Compound	Space group	System	Method	Remark	Result	expt.
cubic HfSr₂GeO₆	No. 225	-	MACE-MPA-0+D3(BJ) (machine-learned potential)	-	bulk elastic modulus 174 GPa	-
Mo2Ru2CN3	P3m1	-	PET-OMAD-S (machine-learned potential)	-	average volume per atom 10.1 Å³ per atom	-
C	Fd-3m	-	HSE06@PBE	-	calculated direct band gap 6.912 eV	smallest direct gap = 7.02 eV (diamond, single crystal, 295 K, type IIb, optical)
Ga5As4Sb	Cm	-	MACE-MPA-0 (machine-learned potential)	-	arithmetic mean of the Voigt and Reuss shear moduli 29.27 GPa; Young's modulus (Voigt–Reuss–Hill average) 74.89 GPa; polycrystalline Poisson's ratio ν (Hill average) 0.280; empirical-model Hv 4.419 GPa; isotropic aggregate VP 4.306 km/s; S-wave velocity of the polycrystalline material 2.382 km/s	-
B-phase vanadium dioxide	-	(100) biaxial strain, ε = +2%	DFT-r2SCAN	-	D(E) averaged from about 0.4 eV below to about 0.4 eV above EF 0.369 states/eV per atom; spin polarization ratio near the Fermi energy 99.98 %; largest atomic spin magnetic moment 0.980 Bohr magnetons	-
trigonal HgZnS₂	No. 156	-	Stillinger-Weber (force field)	without LO-TO splitting	highest phonon wavenumber at q = 0 (without LO–TO splitting) 449 cm⁻¹	-
rhombohedral Ni₂MnFe₂	No. 166	-	DFT (LDA)	doubtful	D(E) averaged from about 0.2 eV below to about 0.2 eV above EF 1.309 states/eV per atom; spin polarization ratio near the Fermi energy -23.30 %; largest atomic spin magnetic moment 1.167 Bohr magnetons	-
rhombohedral RuTiO₃	No. 161	under 5 GPa pressure	PET-OMat-S (machine-learned potential)	-	average volume per atom 10.2 Å³ per atom	-
beta-InSe	P63/mmc	-	PBE+D3(BJ)	-	lattice constant a 4.027 Å; lattice constant c 16.74 Å; ρ 5.476 g/cm^3; average nearest-neighbor distance 2.658 Å	a = 4, c = 16.62 Å (powder, X-ray diffraction), density = 5.55 g/cm³ (hexagonal)
cubic CdHgTe₂	No. 216	-	DFT-PBEsol	doubtful: it includes the strain energy of another functional's geometry	formation energy -0.24 eV atom⁻¹	-
trigonal Al₃AsP₂	No. 156	-	DFT-PBEsol	-	static dielectric constant ε0 10.9	-
orthorhombic MnS (manganese monosulfide)	No. 36	-0.75% uniaxial deformation along [100]	DFT (LDA)	doubtful	orientationally averaged effective hole mass (harmonic average) 1.176 m_e	-